Calculated properties

In the lab, Si (Fd-3m) shows a volume of 20.02 Å³/atom (298 K, diffraction). We ran PET-OMat-S (machine-learned potential) on R8 Si (R$\bar{3}$, No. 148) and found that its V/N is 18.2 Å3/atom.
When AuAlC$_2$O$_6$ (R$\bar{3}$, No. 148) is calculated with BLYP, the calculated smallest direct gap is 1.686 eV.
We ran DFT (PBE) on ZrPtSiP (P4/nmm) and found that its DOS near E$_F$ (about ±0.2 eV) is 0.423 states/eV per atom.
We ran DFT (PBE) on ScTaMo$_2$ (P2/m, No. 10) ((001) in-plane biaxial strain of +1%) and found that its DOS near E$_F$ (about ±0.2 eV) is 0.997 states/eV per atom, its average Fermi velocity is 4.044 10⁵ m/s, its energy difference ΔE with respect to the unstrained lattice is 2.688 meV per atom and its average in-plane stress (σ$_{xx}$ + σ$_{yy}$)/2 (tensile > 0) is 2.490 GPa.
We ran DFT (PBEsol) on RuNiAl$_2$ (P4/mmm, No. 123) ((001) in-plane biaxial strain of +1%) and found that its V/N is 12.7 Å3/atom.
When IrNi2GeSi2 (Pmm2) (at 4 GPa) is calculated with DFT (PBEsol), the DOS near E$_F$ (about ±0.4 eV) is 0.268 states/eV per atom.
We ran rev-vdW-DF2 on CdSiSe$_2$ (P$\bar{6}$m2, No. 187) (uniaxial strain ∥ [0001]: -3%) and found that its unit-cell parameter a is 4.446 Å, its cell parameter along the c axis is 12.19 Å, its ρ is 4.751 g/cm³, its mean nearest-neighbour (NN) spacing is 2.517 Å, its shortest center-to-vertex distance in the Cd coordination polyhedron is 2.702 Å and its distance from Cd to its farthest first-shell neighbor is 2.749 Å.
As measured, LiO (P63/mmc) has a density of 2.31 g/cm³. We ran DFT (PBEsol) on LiO (P42/mmc) and found that its ρ is 1.831 g/cm³, its mean nearest-neighbour (NN) spacing is 1.896 Å, its unit-cell parameter a is 3.324 Å, its cell parameter along the c axis is 3.765 Å and its mean bond length between the Li site and its 4 nearest neighbours is 1.910 Å.
When wurtzite CdTe (uniaxial strain ∥ [1$\bar{1}$00]: +0.5%) is calculated with Stillinger-Weber (force field), the lowest zone-center optical phonon frequency (negative if imaginary) is 47.48 cm^-1.
When Mg$_4$CdSnO$_6$ (P$\bar{3}$m1, No. 164) is calculated with PET-OMat-S (machine-learned potential), the arithmetic mean of the Voigt and Reuss shear moduli is 63.97 GPa, the aggregate Young's modulus Y (VRH) is 164.9 GPa, the C$_{11}$ is 224.6 GPa, the C$_{12}$ is 72.26 GPa, the C$_{13}$ is 75.68 GPa and the C$_{33}$ is 279.5 GPa.
When ordered Cd$_{0.25}$Zn$_{0.75}$Te (P$\bar{4}$3m, No. 215) is calculated with SevenNet-l3i5 (machine-learned potential), the polycrystalline longitudinal sound velocity is 3.450 km s⁻¹, the speed of sound (shear waves, polycrystal) is 1.780 km s⁻¹ and the Debye temperature (elastic) is 188.5 K.
When Pb$_6$C$_5$Ge (P3m1, No. 156) is calculated with DFT-LDA, the DOS near E$_F$ (about ±0.4 eV) is 0.176 states/eV per atom.
We ran PET-OMat-S (machine-learned potential) on NbZr$_3$N$_4$ (Cmmm, No. 65) and found that its V/N is 11.8 Å3/atom.
When HfNb2N3 (I4/mmm) (+2% uniaxial strain along [001]) is calculated with PET-MAD-S 1.6 (machine-learned potential), the V/N is 11.3 Å3/atom.
When Hf2TiMoSi4 (Pmmm) (at 12 GPa) is calculated with DFT (r2SCAN), the V/N is 14.7 Å3/atom.
We ran AM05 on ordered LaTa$_{0.5}$Nb$_{0.5}$O$_4$ (P2, No. 3) (uniaxial strain ∥ [001]: -1%) and found that its calculated electronic band gap is 3.44 eV.
When MgGeSSe (R3m, No. 160) is calculated with DFT (PBE), the V/N is 20.8 Å3/atom.
We ran DFT (PBEsol) on TaNb$_5$N$_6$ (C2/m, No. 12) ((001) in-plane biaxial strain of -1%) and found that its V/N is 10.4 Å3/atom.
We ran DFT (PBE) on CaIn$_2$SbP (P6$_3$mc, No. 186) and found that its V/N is 29.2 Å3/atom.
We ran HSEsol on Na$_3$As (Fm$\bar{3}$m, No. 225) and found that its calculated electronic band gap is 0.82 eV.
When Pb$_2$CaMoO$_6$ (Fm$\bar{3}$m, No. 225) is calculated with WC, the conduction-band effective mass is 0.69 m₀.
We ran DFT (PBEsol) on Mn$_2$InB$_2$ (Cmmm, No. 65) ([001], [100] shear strain component = +1.8%) and found that its DOS near E$_F$ (about ±0.2 eV) is 0.732 states/eV per atom, its energy difference ΔE with respect to the unstrained lattice is 1.317 meV per atom and its shear component of the stress tensor is 2.315 GPa.
We ran SevenNet-0 (machine-learned potential) on ordered Hf$_{0.2}$Zr$_{0.4}$Ti$_{0.4}$N (I4/mmm, No. 139) ((110) in-plane biaxial strain of +1.2%) and found that its V/N is 11.4 Å3/atom.
We ran SevenNet-l3i5 (machine-learned potential) on PdNiZnAg (Cm, No. 8) and found that its ΔH$_f$ is -0.08 eV atom⁻¹.
When ordered In$_{0.5}$Al$_{0.5}$As$_{0.5}$Sb$_{0.25}$P$_{0.25}$ (Pm, No. 6) ((100) in-plane biaxial strain of +1%) is calculated with DFT (PBE), the V/N is 27.5 Å3/atom.
We ran PET-OMAD-S (machine-learned potential) on TiTaW$_2$ (Pmmm, No. 47) and found that its lowest zone-center optical phonon frequency (negative if imaginary) is 114.2 cm^-1.
When BaPbTi2O6 (Pm) (-1.5% biaxial strain in the (001) plane, other dimensions held) is calculated with DFT (PBEsol), the reciprocal of the direction-averaged inverse hole effective mass is 0.578 m₀, the energy difference ΔE with respect to the unstrained lattice is 6.926 meV per atom and the average in-plane stress (σ$_{xx}$ + σ$_{yy}$)/2 (tensile > 0) is -5.855 GPa.
In experiments on unstrained IrTe2 (C2/m), the band gap is 0 eV (a metal, no gap). When IrTe2 (P-3m1) (-0.75% biaxial strain in the (11-20) plane) is calculated with DFT (r2SCAN), the calculated electronic band gap is 0.00 eV.
We ran hybrid DFT (HSE06) on ordered Sn$_{0.5}$Ge$_{0.25}$Si$_{0.25}$ (R3m, No. 160) and found that its calculated smallest direct gap is 0.236 eV.
We ran DFT-LDA on AlNbO$_4$ (P$\bar{4}$m2, No. 115) and found that its V/N is 9.5 Å3/atom.
When ScAlO3 (C2/m) is calculated with rigid-ion Morse (force field), the lowest zone-center optical phonon frequency (negative if imaginary) is 137.5 cm^-1.
When Nb$_2$C (P$\bar{3}$m1, No. 164) (pressurized to 3 GPa) is calculated with DFT (PBE), the volume strain ε$_V$ is -1.315 %.